Crystal  Space group  System  Functional  Remark  Result  lab value
hexagonal SiO2  P6_522  -0.75% [0001] uniaxial strain  BKS (force field)  -  mean atomic volume 18.1 Å³/atom  unstrained SiO2 (P3121): volume = 12.62 Å³/atom (diffraction)
rhombohedral Zn3InGaO6  R3m  -  SevenNet-0 (machine-learned potential)  -  mean atomic volume 12.3 Å³/atom  -
cubic Y6V4Rh13  Im-3m  -  DFT-PBE  -  mean atomic volume 17.9 Å³/atom  -
NaLiNb2O6  R3  at 2 GPa  DFT-PBEsol  -  low-frequency dielectric constant 40.5  -
hexagonal Tl3ClBr2  P-6m2  +1.2% biaxial strain parallel to (0001)  DFT-PBE  -  hole conductivity effective mass (directional harmonic mean) 0.442 m_0; energy difference ΔE with respect to the unstrained lattice 0.622 meV atom⁻¹; half-trace of the in-plane stress tensor (compression negative) 0.252 GPa  -
Mn6AlGe  P4/mmm  -  PET-OMat-S (machine-learned potential)  not the ground state; doubtful: it relaxed to a cell whose proportions differ from the given one's by over 8%  single-crystal elastic constant C44 135.4 GPa; VRH Poisson's ratio 0.293; longitudinal sound velocity v_l (polycrystalline) 5.746 km s⁻¹; shear sound speed (polycrystalline) 3.111 km s⁻¹; Θ_D (elastic) 449.2 K  -
SnSiO4  C2221  -  PET-OMat-S (machine-learned potential)  -  mean atomic volume 17.4 Å³/atom  -
monoclinic NaInI2O6  Pc  -1.5% biaxial strain parallel to (001)  DFT-PBEsol  doubtful  hole conductivity effective mass (directional harmonic mean) 1.309 m_0  -